First-principles data

## CoCu5 [P2/m, No. 10]
r2SCAN results
calculated band gap: 0.0 eV

## Sr2HfO4 [Pbam, No. 55], (0 1 0) face, 15.5 Å thick
PBE results
ionization energy: 4.3 eV

## 3R-WS2 [R3m]
vdW-DF results
energy of formation: -1.0 eV/atom
experimental value: WS2 (C7, P63/mmc): formation enthalpy = -259.4 kJ/mol (298.15 K)

## Mg2HgZnTe4 [R3m, No. 160], (11-20) face, 6.9 Å thick
PET-MAD-S 1.6 (machine-learned potential) results
surface energy: 0.3 J/m2

## BiSb3Se2Te4 [Cm, No. 8], 2D sheet, 3 layers thick
r2SCAN+D3(BJ) results
remark: doubtful
electron affinity: 4.4 eV

## RbCdBr3 (rubidium cadmium bromide) [Pm-3m, No. 221]
rSCAN results
mean electron mass: 0.17 m_e

## AgCu3O2, (0001)-oriented film, film thickness ~12 Å, plane indexed on the ordered lattice, S replacing the outermost O atoms
LDA results
calculated smallest direct gap: 0.975 eV

## GaHg [P213, No. 198], (0 0 1) face, 8.6 Å thick
PBE results
surface energy: 0.1 J/m2

## CsCl-type TiZn, (1 1 0) face, 6.6 Å thick
PBE results
work function: 4.4 eV

## BeFeNi2 [P4/mmm], (110) surface, 7.2 Å film
PBE results
density of states within about 0.2 eV of the Fermi level: 0.776 states/eV per atom
spin polarisation near the Fermi level: -43.99 %
largest spin moment on one atom: 2.969 μB

## CdMnTi2O6 [Pc, No. 7], neutral Ti vacancy (site 2 of 2), supercell of 40 atoms
PBEsol results
remark: not the ground state
net spin moment of the cell: 16 μB
largest spin moment on one atom: 3.110 μB

## Pd3Ni3Ge2Si [Pm, No. 6]
PBEsol results
energy of formation: -0.5 eV/atom

## alpha-quartz silica [P3121, No. 152], (0001) face, 5.5 Å thick
PBE results
calculated smallest direct gap: 3.493 eV
experimental value: bulk SiO2 (P42/mnm): optical gap = 8.75 eV (single crystal, 290 K, optical absorption threshold)

## γ-TaNO
PBEsol results
mean distance from Ta to its 6 nearest neighbours: 2.053 Å

## CdGeN2 (cadmium germanium nitride) [P3m1, No. 156]
PBEsol results
volume: 13 Å³/atom

## ordered Ge0.7Si0.3 [Cm, No. 8], neutral Ge vacancy (site 6 of 7), 30-site supercell, μ_Si at the Si-rich limit
r2SCAN results
remark: doubtful: it includes the strain energy of another functional's geometry
defect formation energy: 2.9 eV

## HfZrTiN3 [P3m1, No. 156], B replacing N (next to 3 Hf and 3 Zr), 1 out of 12
PBE results
density of states within about 0.4 eV of the Fermi level: 0.350 states/eV per atom

## GeBiSbSe4, Sn replacing Sb in a sheet, 1 out of 4
HSE06 results
largest spin moment on one atom: 0.110 μB

## Ni3Sn [Pmmn, No. 59], (1 0 0) face, 8.5 Å thick
PBE results
mean distance to the nearest neighbour: 2.557 Å
distance between the film's outermost nuclei: 6.745 Å
shortest distance between two atoms: 2.524 Å

## Fe3Co2Pd [Cmmm, No. 65], (1 0 0) face, 8.0 Å thick
PBE results
mean distance to the nearest neighbour: 2.472 Å
distance between the film's outermost nuclei: 6.343 Å
shortest distance between two atoms: 2.420 Å

## CeNiAs [P63/mmc], neutral Ce vacancy, 24-atom cell, from the pure elements
r2SCAN results
remark: doubtful: it includes the strain energy of another functional's geometry
defect formation energy: 3.5 eV

## BiAs2Sb3Se4Te5, 2D sheet
LDA results
remark: doubtful
electron affinity: 4.6 eV

## HfTi2N2O [I4mm, No. 107], (1 1 0) face, 4.3 Å thick
revPBE results
remark: doubtful: it includes the strain energy of another functional's geometry
surface energy: 0.9 J/m2

## TaC (tantalum carbide) [F-43m, No. 216], (1 1 0) face, 5.1 Å thick
revPBE results
work function: 3.9 eV
experimental value: TaC (Fm-3m): work function = 3.8 eV

## As4S2Se2BrCl3 [Pm, No. 6]
PBE+D3(BJ) results
density: 4.212 g/cm³
mean distance to the nearest neighbour: 2.490 Å
lattice constant a: 7.878 Å
lattice constant b: 3.676 Å
lattice constant c: 9.641 Å
β of the conventional cell: 91.58 °

## In2GaAl2As5 [Cm]
HSE06 results
calculated widest gap near the Fermi level: 1.018 eV
calculated gap between filled and empty levels: 1.018 eV

## In4Te2SeS [Pm, No. 6]
r2SCAN+SOC results
hole mass (harmonic mean over directions): 0.196 m_e

## ZrTi2N3 [Immm, No. 71], (0 1 0) face, 6.6 Å thick
PET-OMAD-S (machine-learned potential) results
surface energy: 1.3 J/m2

## In4GaAlN6 [Cm], (010) surface, 15.3 Å film
r2SCAN results
calculated smallest direct gap: 0.983 eV

## W2MoGeSi5 [Cm, No. 8]
PBEsol results
density of states within about 0.4 eV of the Fermi level: 0.154 states/eV per atom

## YLuV2O8 [I-4m2, No. 119]
PBE results
lattice constant a: 7.120 Å
lattice constant c: 6.277 Å
density: 5.153 g/cm³
mean distance to the nearest neighbour: 1.816 Å
shortest distance between two atoms: 1.720 Å

## CaZn2Sb2 [P-3m1, No. 164], (11-20) face, 8.7 Å thick
PBE results
calculated band gap: 0.7 eV
experimental value: bulk CaZn2Sb2 (P-3m1): band gap = 0.26 eV (polycrystal, thermal gap from the Seebeck maximum)